First-principles data

Formula & Symmetry & Case & Method & Remark & Result & lab value \\
\hline
ScAgS$_{2}$ & No. 5 & - & r²SCAN & - & computed smallest direct gap 2.043 eV & - \\
CdAs2 & I4122 & - & r²SCAN & - & bulk modulus 45 GPa & - \\
SrSnTe$_{2}$ & No. 166 & - & PET-OMat-S (machine-learned potential) & - & bulk modulus 35 GPa & - \\
LuSc$_{5}$N$_{6}$ & No. 164 & - & HSE & - & energy of formation -2.05 eV/atom & - \\
ordered CdS$_{0.2}$Te$_{0.8}$ & No. 44 & - & HSE & - & energy of formation -0.62 eV/atom & - \\
Ti$_{2}$CuAg$_{3}$ & No. 187 & -0.75% biaxial strain in the (11-20) plane & SevenNet-l3i5 (machine-learned potential) & - & volume 16.2 Å³/atom & - \\
BeHgGe$_{2}$As$_{4}$ & No. 121 & - & HSE & - & energy of formation -0.10 eV/atom & - \\
ZrTiW$_{2}$Si$_{2}$ & No. 99 & - & revTPSS & - & energy of formation -0.54 eV/atom & - \\
PdNi2Ga & P4/mmm & +1.6% biaxial strain in the (110) plane, other dimensions held & HSEsol & - & computed band gap 0.00 eV & - \\
ordered Mg$_{0.5}$Cd$_{0.5}$O & No. 59 & - & r²SCAN+rVV10 & doubtful: it includes the strain energy of another functional's geometry & energy of formation -2.13 eV/atom & - \\
InAl2As2Sb & Imm2 & - & AFQMC & - & cohesive energy 3.494 eV/atom & - \\
Mn$_{7}$S$_{3}$Te$_{4}$ & No. 44 & - & r²SCAN & not the ground state & largest spin moment on one atom 4.604 μB & - \\
In$_{6}$P$_{4}$SbAs & No. 8 & +3% biaxial strain in the (010) plane, other dimensions held & HSE & - & energy relative to the unstrained cell 22.51 meV/atom; mean in-plane stress, positive in tension 3.850 GPa & - \\
ScGaAlN$_{3}$ & No. 44 & +1.5% uniaxial strain along [010] & SCAN+rVV10 & - & computed band gap 2.09 eV & - \\
lithium aluminum disulfide (LiAlS$_{2}$) & No. 164 & - & GGA-PBEsol & - & mean electron mass 0.42 m_e & - \\
HfZrRu$_{2}$Sn$_{2}$ & No. 115 & - & SCAN+rVV10 & - & density of states within about 0.2 eV of the Fermi level 1.409 states/eV per atom & - \\
NaInSe$_{2}$ & No. 166 & - & HSE06@PBE & - & computed smallest direct gap 2.067 eV & - \\
SrCaBi$_{2}$O$_{6}$ & No. 146 & -2.25% biaxial strain in the (10-10) plane, other dimensions held & rev-vdW-DF2 & - & computed band gap 1.88 eV & - \\
NdRh2Pt3 & Cmmm & - & r²SCAN & - & spin polarisation near the Fermi level 40.26 %; largest spin moment on one atom 3.228 μB & - \\
Hf$_{4}$AuGa & No. 97 & - & r²SCAN & - & density 13.52 g/cm³; mean distance to the nearest neighbour 2.803 Å; lattice constant a 6.732 Å; lattice constant c 5.315 Å; mean distance from the Au site to its 10 nearest neighbours 2.832 Å & - \\
SrAg4P2 & R-3m & - & r²SCAN & - & density of states within about 0.2 eV of the Fermi level 0.072 states/eV per atom & - \\
Cs$_{2}$SrMnI$_{6}$ & No. 225 & - & HSE & - & density 4.202 g/cm³; mean distance to the nearest neighbour 3.229 Å; lattice constant a 12.27 Å; mean distance from I to its 2 nearest neighbours 3.068 Å & - \\
Na$_{3}$H$_{2}$F & No. 164 & - & GGA-PBEsol & - & hole mass (harmonic mean over directions) 2.112 m_e; shear modulus (Hill average) 23.20 GPa; Young's modulus (Hill average) 55.54 GPa; elastic constant C11 62.25 GPa; elastic constant C12 14.54 GPa & - \\
ScSb$_{3}$SeTe$_{5}$ & No. 6 & - & PET-OMat-S+D3(BJ) (machine-learned potential) & - & energy of formation -0.44 eV/atom & - \\
lithium cyanide (LiCN) & No. 62 & - & r²SCAN & - & volume 17.5 Å³/atom & volume = 17.69 Å³/atom (diffraction) \\
TiNbNi$_{2}$Zn$_{2}$ & No. 164 & -2% uniaxial strain along [1-100] & PET-OMat-S (machine-learned potential) & - & energy relative to the unstrained cell 3.517 meV/atom; uniaxial stress, positive in tension -4.155 GPa & - \\
B$_{2}$AsSb & No. 160 & +1.5% uniaxial strain along [1-100] & evGW0@r²SCAN & - & computed band gap 1.16 eV & - \\
YPtNi & Imma & - & HSE & - & lowest optical phonon at the zone centre (negative if imaginary) 60.59 cm⁻¹ & - \\
Na$_{2}$InLaIBr$_{5}$ & No. 1 & - & r²SCAN & - & energy of formation -1.80 eV/atom & - \\
orthorhombic AlInBAs₃ & Pmn2₁, No. 31 & - & GGA-PBEsol & - & energy of formation -0.05 eV/atom & - \\
GeBi$_{2}$Se$_{4}$ & No. 166 & - & HLE17 & - & hole mass (harmonic mean over directions) 0.341 m_e & - \\
Pd$_{3}$In & No. 221 & -0.75% biaxial strain in the (111) plane & r²SCAN & - & lattice constant a 3.988 Å; density 11.37 g/cm³; mean distance to the nearest neighbour 2.806 Å; shortest distance from In to its first shell of neighbours 2.806 Å; longest distance from In to its first shell of neighbours 2.833 Å; strain normal to the (111) plane 0.678 % & - \\